DFT results

compound & symmetry & case & method & result & experiment \\
\hline
Zn2Ga2O5 & R3m & - & DFT-HSE06 & net spin moment 0.0 μ_B/atom & - \\
HgCd4Te5 & R3m & - & DFT-r2SCAN & electronic contribution to the dielectric constant from r2SCAN 8.69 & - \\
orthorhombic Ag$_{2}$GeS$_{3}$ & Cmc2$_{1}$ & Mn incorporated on the Ge sublattice (Mn$_\text{Ge}$) & r2SCAN, against HSE06's band edges & acceptor transition level relative to the valence band maximum 0.75 eV; depth of the defect's deepest level from the nearer band edge 0.75 eV; peak emission energy E$_{em}$ of the defect 0.77 eV; classical energy barrier to non-radiative capture at the defect 1.29 eV & - \\
rhombohedral Ga$_{3}$O$_{3}$(PO$_{4}$) & R3m & - & DFT-HSE06 & calculated bandgap energy 5.5 eV & - \\
tetragonal Mo$_{2}$CuAl$_{5}$ & P4/mmm & - & DFT-r2SCAN & volume 14 Å^3/atom & - \\
orthorhombic Ti$_{3}$VC$_{2}$ & Imma & - & DFT-r2SCAN & net spin moment 0.0 μ_B/atom & - \\
Gd2MoO6 & C2/c & - & r2SCAN+U & crystal elongation from the Wulff construction 1.16; flatness of the Wulff construction 1.05; Wulff area fraction of the main facet family 27 %; average surface energy γ$_{avg}$ of the Wulff particle 0.95 J/m2; formation energy of a 5-nanometer particle -3.019 eV atom⁻¹; ECS sphericity 0.92 & - \\
monoclinic strontium zinc tungstate & - & - & G₀W₀@r2SCAN & calculated G₀W₀ quasiparticle band gap 5.02 eV & - \\
Zr3BiTe & P4/nmm & - & DFT-r2SCAN & volume 27 Å^3/atom & - \\
Ti4GeSi3 & P21/m & - & DFT-PBEsol & net spin moment 0.0 μ_B/atom & - \\
cubic ordered Mg$_{0.75}$Cd$_{0.25}$Se & P$\bar{4}$3m & neutral Se-site vacancy (V$_\text{Se}$) & DFT-HSE06 & net magnetic moment of the vacancy supercell relative to the pristine supercell 0.00 μB & - \\
Heusler Co2NbAl & Fm-3m & - & DFT-r2SCAN & average surface energy γ$_{avg}$ of the Wulff particle 2.739 J/m2; flatness of the Wulff construction 1; crystal elongation from the Wulff construction 1; ECS sphericity 0.94; formation energy of a 5-nanometer particle -0.174 eV atom⁻¹ & - \\
Na2ZrGe2O7 & P-1 & - & DFT-r2SCAN & elastic modulus (E) 98 GPa & - \\
Cd4Al6O12Te & I-43m & - & r2SCAN+rVV10 & CB to CB+1 separation ΔE at the CBM k-point 2.53 eV; smallest energy separation to the next band among states near the valence band maximum 0.00 eV; hole effective mass in the lightest direction 11.28 m_0; largest principal effective mass of holes 11.28 m_0; splitting between the spin-up and spin-down valence band maxima 0.00 eV; separation ΔE between the top valence band and the next lower band at the hole band edge 0.02 eV & - \\
KUBr6 & R-3 & - & r2SCAN+rVV10 & compression modulus 13 GPa & - \\
hexagonal Y$_{2}$Ge$_{3}$O$_{9}$ & P6$_{3}$/m & - & DFT-r2SCAN & electronic contribution to the dielectric constant from r2SCAN 3.16 & - \\
zircon-type scandium arsenate & - & - & DFT-HSE06 & calculated bandgap energy 6.0 eV & - \\
monoclinic Pb$_{2}$HfZrO$_{6}$ & Cm & - & the RPA on the rivals' mixture (on r2SCAN's orbitals) & ΔE$_{RPA}$ relative to the competing phase mixture 11 meV atom⁻¹ & - \\
triclinic CuNbO$_{3}$F & P$\bar{1}$ & - & r2SCAN+rVV10 & calculated bandgap energy 1.7 eV & - \\
Zn16Be16Te31Se & Imm2 & (211) surface & DFT-r2SCAN & surface energy σ 0.5 J/m2 & - \\
cubic TaMnRu$_{2}$ (110) & Fm$\bar{3}$m & slab: large & DFT-r2SCAN & E$_{ads}$(H) from r2SCAN -0.91 eV; ΔE_CO* (r2SCAN) -2.339 eV; E$_{ads}$(H) − E$_{ads}$(CO) (r²SCAN) 1.43 eV & - \\
V3Si & P42/n & no spin & DFT-r2SCAN & formation energy per atom -0.4 eV atom⁻¹ & V3Si (Pm-3n): formation enthalpy -150.62 kJ/mol, or -0.39028 eV/atom (298 K) \\
tetragonal LaPt$_{2}$Al$_{2}$ (103) & I4/mmm & - & the study of adsorption in BEEF-vdW (on RPBE's structures) & BEEF-vdW ensemble standard deviation of the CO adsorption energy 0.16 eV & - \\
monoclinic Y$_{4}$C$_{7}$ & P2$_{1}$/c & - & DFT-r2SCAN & crystallographic density D$_{x}$ 4.58 g/cm3; ΔE vs. competing phases -36 meV atom⁻¹; cohesive energy per atom 6.79 eV atom⁻¹ & - \\
orthorhombic BaZn$_{2}$O$_{3}$ & Cmc2$_{1}$ & - & DD-RSH-CAM with spin-orbit coupling & calculated bandgap energy 5.1 eV & - \\
monoclinic Zn$_{15}$GeO$_{16}$ & Cm & - & B3LYP & volume 12 Å^3/atom & - \\
tetragonal LaScGe & I4/mmm & - & DFT-r2SCAN & compression modulus 65 GPa & - \\
monoclinic Ti$_{3}$WMo$_{2}$B$_{4}$ & Pm & - & DFT-r2SCAN & formation energy per atom -0.7 eV atom⁻¹ & - \\
rhombohedral Sc$_{5}$Sb$_{4}$Se & R$\bar{3}$m & - & DFT-r2SCAN & average surface energy γ$_{avg}$ of the Wulff particle 0.53 J/m2; Wulff area fraction of the main facet family 100 %; flatness of the Wulff construction 1; crystal elongation from the Wulff construction 1; ECS sphericity 0.81; formation energy of a 5-nanometer particle -1.134 eV atom⁻¹ & - \\
Ba2Pd5Au12 & R-3m & compare: mixture & DFT-PBEsol & GGA-PBEsol atomic volume 18.90 Å^3/atom; E$_{f}$ (PBEsol) -0.327 eV atom⁻¹ & - \\
MnV2O4 & I41/amd & - & DFT-r2SCAN & largest atom-resolved magnetic moment 3.91 μB; magnetic polarization J 0.15 T; ferromagnetic stabilization energy relative to the lowest competing magnetic order -48 meV per magnetic atom & MnV2O4 (Fd-3m): ordered moment 4.2 μB (for Mn, roughly, at 5 K, by neutron diffraction, on a powder); MnV2O4 (spinel, Fd-3m): saturation moment per atom 0.293 μB \\
tetragonal In$_{2}$Se$_{2}$S & I4$_{1}$md & N interstitial (N$_\text{i}$) & r2SCAN+rVV10 & interstitial nitrogen binding energy -2.24 eV; volume occupied by a single inserted N atom -6.8 Å^3; total magnetic moment of the cell with one extra N atom relative to the pristine cell 1 μB & - \\